Computed values

We ran LDA on ScRuGe (space group P-62m) ((0001) biaxial strain, ε = -2.4%) and found that its volume is 15.2 Å³ per atom.
We ran PBE+U on KCo₃F₇ (space group C2/c) and found that its volume is 13.3 Å³ per atom.
We ran PBE+U on NaSbCrO₄ (space group P4₃22) and found that its volume is 12.8 Å³ per atom.
When InN (P63mc) is measured, the volume is 15.39 Å³/atom (diffraction). When rock-salt indium mononitride is calculated with optB88-vdW, the volume is 13.2 Å³ per atom.
We ran GGA-PBE on MgCd₂PbO₄ (space group Amm2) and found that its volume is 17.4 Å³ per atom.
Measurements on unstrained Na4SnO4 (P-1) find a volume of 15.05 Å³/atom (293 K, diffraction). We ran PET-MAD-S 1.6+D3(BJ) (machine-learned potential) on sodium orthostannate (space group P-1) (-1% [001] uniaxial strain) and found that its volume is 14.5 Å³ per atom.
When Ti₂CO (space group R-3m) is calculated with MACE-MPA-0 (machine-learned potential), the volume is 10.1 Å³ per atom.
We ran r²SCAN on ordered Cd₀.₅Hg₀.₂₅Zn₀.₂₅S (space group P3m1) ((0001) biaxial strain, ε = -0.8%) and found that its volume is 23.9 Å³ per atom.
We ran GGA-PBEsol on gallium orthovanadate (space group Cmmm) (under 15 GPa) and found that its volume is 9.2 Å³ per atom.
We ran GGA-PBEsol on Cr₃TaCN₃ (space group P3m1) (+1.6% [0001] uniaxial strain) and found that its volume is 8.8 Å³ per atom.
When PdInSn2 (space group P-3m1) (+1.2% biaxial strain in the (10-10) plane) is calculated with PET-OMat-S (machine-learned potential), the volume is 25.1 Å³ per atom.
We ran r²SCAN on SnSrTi2O6 (space group Fm-3m) and found that its volume is 12.0 Å³ per atom.
We ran MACE-MPA-0+D3(BJ) (machine-learned potential) on ScAl₃O₆ (space group R3) and found that its volume is 9.3 Å³ per atom.
Experimentally, GaInO3 (P63/mmc) has a volume of 11.42 Å³/atom (diffraction). When GaInO₃ (space group R3c) is calculated with GGA-PBE, the volume is 11.5 Å³ per atom.
We ran GGA-PBEsol on LaBiAl2O6 (space group R32) and found that its volume is 10.8 Å³ per atom.
We ran PET-OMat-S+D3(BJ) (machine-learned potential) on Zr2Se3S (space group Cm) (+1% biaxial strain in the (100) plane) and found that its volume is 24.2 Å³ per atom.
We ran r²SCAN on ZrW₃Si₈ (space group Amm2) and found that its volume is 14.7 Å³ per atom.
When TaSiC₂ (space group P3m1) ((0001) biaxial strain, ε = +1%) is calculated with AM05, the volume is 12.2 Å³ per atom.
Measurements on unstrained Na3Sb (P63/mmc) find a volume of 29.48 Å³/atom (diffraction). We ran WC on hexagonal trisodium antimonide ((0001) biaxial strain, ε = +1.5%) and found that its volume is 30.2 Å³ per atom.
We ran LDA on zinc silicon nitride (space group R-3m) and found that its volume is 8.4 Å³ per atom.
When Cu₇Zn (space group P2/m) (-1% [100] uniaxial strain) is calculated with GFN1-xTB (tight binding), the volume is 14.6 Å³ per atom.
We ran GGA-PBEsol on TiRuO₃ (space group R3c) and found that its volume is 10.0 Å³ per atom.
We ran GGA-PBEsol on ordered Cd₀.₂₅Zn₀.₇₅Te (space group P-43m) and found that its volume is 29.5 Å³ per atom.
When ScHfFe₄ (space group F-43m) ((110) biaxial strain, ε = -1.5%) is calculated with GGA-PBEsol, the volume is 13.2 Å³ per atom.